Simulation summary

When SnSe (Fm-3m) is measured, the volume is 27.27 Å³/atom (diffraction).
Task: estimate the GGA-PBE result for α-SnSe in Pnma.
Answer: average volume per atom 27.9 Å3/atom

Task: estimate the r2SCAN+D4 result for C2N2S2 in C2/c.
Answer: average volume per atom 18.4 Å3/atom

Task: estimate the r²SCAN result for Mn₂NiGe in P4/mmm, tetragonal.
Answer: average volume per atom 13.1 Å3/atom

When Sn2P2S6 (P21/c) is measured, the volume is 22.66 Å³/atom (diffraction).
Task: estimate the r2SCAN+rVV10 result for Sn₂P₂S₆ in C2/c, monoclinic.
Answer: average volume per atom 25.1 Å3/atom

Q: What does GGA-PBE give for Cs2KInBi2 in Ibam?
A: The average volume per atom is 47.7 Å3/atom.

Q: What does r²SCAN give for PdOsCl₆ in R3, rhombohedral?
A: The average volume per atom is 24.8 Å3/atom.

Task: estimate the r²SCAN result for Cs₃Hg₄F₁₂ in P4/mmm, tetragonal.
Answer: average volume per atom 19.4 Å3/atom

Experimentally, Sr3Ru2O7 (I4/mmm) has a volume of 12.96 Å³/atom (diffraction).
Q: What does r²SCAN give for Sr3Ru2O7 in Ccce?
A: The average volume per atom is 13.1 Å3/atom.

Task: estimate the r²SCAN result for LaPtIn in Pnma, orthorhombic.
Answer: average volume per atom 23.9 Å3/atom

Task: estimate the optB86b-vdW result for RbCa(OH)₃ in R3, rhombohedral.
Answer: average volume per atom 12.8 Å3/atom

In experiments on UPtGe (Imm2), the volume is 19.49 Å³/atom (diffraction).
Task: estimate the r²SCAN result for UPtGe in P63mc.
Answer: average volume per atom 20.5 Å3/atom

Measurements on LiBeH3 (Pnma) find a volume of 6.30 Å³/atom (diffraction).
Q: What does r²SCAN give for LiBeH₃ in R3̄c, rhombohedral?
A: The average volume per atom is 6.2 Å3/atom.

Measurements on RbCl (Fm-3m) find a volume of 35.63 Å³/atom (diffraction).
Q: What does r2SCAN0 give for B2 RbCl?
A: The average volume per atom is 30.1 Å3/atom.

Task: estimate the r2SCAN+rVV10 result for SbTeBr in Pnma, orthorhombic.
Answer: average volume per atom 32.8 Å3/atom

Q: What does r2SCAN+rVV10 give for inverse perovskite Ba₃SiO?
A: The average volume per atom is 30.4 Å3/atom.

Q: What does GGA-PBE give for YCo₂Ge₂ in I4/mmm, tetragonal?
A: The average volume per atom is 15.9 Å3/atom.

As measured, LuPO4 (I41/amd) has a volume of 11.40 Å³/atom (diffraction).
Q: What does r²SCAN give for scheelite LuPO₄?
A: The average volume per atom is 10.4 Å3/atom.

Task: estimate the r²SCAN result for Cs₂MnVF₆ in Fm3̄m, cubic.
Answer: average volume per atom 15.8 Å3/atom

Task: estimate the GGA-PBE result for YIrPtAl₂ in I4mm, tetragonal.
Answer: average volume per atom 18.4 Å3/atom

Q: What does r²SCAN give for ThCo₂Be₂ in I4/mmm, tetragonal?
A: The average volume per atom is 13.7 Å3/atom.

Q: What does r2SCAN+rVV10 give for CsNO₂ in Imm2, orthorhombic (spin polarization neglected)?
A: The average volume per atom is 24.5 Å3/atom.

Q: What does r²SCAN give for LuMnNi₄ in F4̄3m, cubic?
A: The average volume per atom is 13.2 Å3/atom.

Q: What does r²SCAN give for Li₁₁Ni₂N₅ in P1, triclinic?
A: The average volume per atom is 11.7 Å3/atom.

Q: What does r²SCAN give for Hf9Fe2Ni6 in P-31m?
A: The average volume per atom is 16.4 Å3/atom.

Experimentally, ErNiO3 (P21/c) has a volume of 10.52 Å³/atom (diffraction).
Task: estimate the r2SCAN+U result for monoclinic ErNiO₃.
Answer: average volume per atom 10.4 Å3/atom

Task: estimate the r2SCAN+rVV10 result for UMn2C in P4/nmm.
Answer: average volume per atom 15.4 Å3/atom

Q: What does r2SCAN+rVV10 give for AgInOCl₂ in Cmcm, orthorhombic?
A: The average volume per atom is 20.0 Å3/atom.

Task: estimate the r²SCAN result for MgNi₂H₃ in I4/mmm, tetragonal.
Answer: average volume per atom 7.7 Å3/atom

Q: What does r²SCAN give for Mn3Rh4Sn in I4/mmm?
A: The average volume per atom is 14.6 Å3/atom.

In experiments on MnSnO3 (R-3), the volume is 12.02 Å³/atom (diffraction).
Q: What does r2SCAN+U+rVV10 give for ilmenite-type MnSnO₃ in R3̄, rhombohedral?
A: The average volume per atom is 12.0 Å3/atom.

Q: What does r²SCAN give for ThMnCuGe₂ in P4₂/mmc, tetragonal?
A: The average volume per atom is 18.2 Å3/atom.

Task: estimate the GGA-PBE result for LiNiCrF6 in P42nm.
Answer: average volume per atom 11.1 Å3/atom